{"compound": "Al2Se5", "space_group": "C2/m", "system": "-3% uniaxial strain along [010]", "method": "DFT (LDA)", "remark": "without LO-TO splitting", "highest-frequency Γ mode without LO–TO splitting [cm⁻¹]": 454}
{"compound": "Sr4Ir4AlGaSi2", "space_group": "I4mm", "method": "HISS", "volume [Å3/atom]": 23.7}
{"compound": "Ir2LaB2C", "space_group": "I4/mmm", "method": "DFT-HSE06", "remark": "without LO-TO splitting", "highest-frequency Γ mode without LO–TO splitting [cm⁻¹]": 1198}
{"compound": "InHg2CuSe4", "space_group": "I-42m", "method": "DFT-HSE06", "volume [Å3/atom]": 27.0}
{"compound": "AlSiS", "space_group": "C2/m", "method": "optPBE-vdW", "highest phonon frequency at q = 0 for the cell used in the calculation [cm⁻¹]": 507.4}
{"compound": "Al2WV3C2", "space_group": "P3m1", "method": "DFT-PBEsol", "softest optical mode frequency at q = 0 (negative if unstable) [cm⁻¹]": 90.42, "ρph(300 K) in the ab plane [micro-ohm cm]": 12.74, "electron-phonon coupling constant λ": 0.268, "average distance an electron travels between collisions at 300 K [nm]": 7.924}
{"compound": "Cs2NaYBr6", "space_group": "Fm-3m", "system": "on the lattice of Cs2NaYCl6", "method": "HSE06@PBE", "calculated lowest direct bandgap [eV]": 5.496}
{"compound": "Rh3AsP", "space_group": "I212121", "system": "+2.4% biaxial strain in the (100) plane", "method": "BEEF-vdW", "electronic density of states near the Fermi level (within about 0.2 eV) [states/eV per atom]": 0.535, "E_strained − E_unstrained [meV atom⁻¹]": 14.08, "direction-averaged in-plane stress σip (positive for tension) [GPa]": 6.228}
{"compound": "Sc2GeTe", "space_group": "P6_3/mmc", "system": "+1.2% uniaxial strain along [11-20]", "method": "MACE-MPA-0 (machine-learned potential)", "volume [Å3/atom]": 23.6}
{"compound": "Ta2HfC3", "space_group": "Immm", "method": "DFT (LDA)", "volume [Å3/atom]": 11.2}
{"compound": "PbTa2O6", "space_group": "C2/m", "method": "DFT-r2SCAN", "volume [Å3/atom]": 14.9}
{"compound": "AlGaAs2", "space_group": "P3m1", "system": "+1.5% biaxial strain in the (0001) plane, other dimensions held", "method": "DFT-HSE06", "calculated lowest direct bandgap [eV]": 1.380}
{"compound": "Zn2CaSrCl8", "space_group": "I-4", "system": "+3.6% shear strain between [001] and [110]", "method": "DFT-PBEsol", "static dielectric constant": 9.5}
{"compound": "RuMn2Cr", "space_group": "Fm-3m", "method": "DFT-PBEsol", "remark": "doubtful", "electronic density of states near the Fermi level (within about 0.2 eV) [states/eV per atom]": 0.866, "⟨vF⟩ [10⁵ m/s]": 2.213, "spin polarisation in the vicinity of the Fermi level [%]": 71.38, "G_VRH [GPa]": 70.32, "Young's modulus E in the Hill approximation [GPa]": 185.4, "c11 [GPa]": 219.6}
{"compound": "LuYTl2Te3S", "space_group": "Pm", "method": "WC", "calculated lowest direct bandgap [eV]": 0.862}
{"compound": "SnCaF6", "space_group": "Fm-3m", "method": "HSE06+BSE", "exciton binding energy (lowest direct state) [eV]": 3.037, "lowest optically allowed excitonic transition energy [eV]": 5.801, "real part of the complex refractive index at 589 nm with excitonic effects": 1.421}
{"compound": "Pt2MgSi2", "space_group": "C2/m", "method": "DFT-HSE06", "volume [Å3/atom]": 16.4}
{"compound": "CuGeF6", "space_group": "P-1", "system": "-0.5% biaxial strain in the (001) plane", "method": "DFT-r2SCAN", "volume [Å3/atom]": 11.6}
{"compound": "CuBiSeO", "space_group": "P4/nmm", "system": "-0.75% biaxial strain in the (001) plane", "method": "DFT-PBEsol", "calculated lowest direct bandgap [eV]": 0.490}
{"compound": "AgRbSe", "space_group": "P4/nmm", "method": "DD-PBE0", "calculated electronic band gap [eV]": 1.58}
{"compound": "AuPt5", "space_group": "P4/mmm", "system": "-1.2% biaxial strain in the (001) plane", "method": "r2SCAN+SOC", "volume [Å3/atom]": 15.5}
{"compound": "RhBiI6", "space_group": "C2", "system": "-2.25% uniaxial strain along [100]", "method": "HSE06+D3(BJ)", "volume [Å3/atom]": 35.5}
{"compound": "PtS", "space_group": "P4_2/mmc", "system": "+1% uniaxial strain along [100]", "expt.": "unstrained PtS (P42/mmc): volume = 18.36 Å³/atom (diffraction)", "method": "DFT (LDA)", "volume [Å3/atom]": 18.1}
{"compound": "TiPbSc2O6", "space_group": "R3", "method": "DFT-HSE06", "calculated lowest direct bandgap [eV]": 3.969}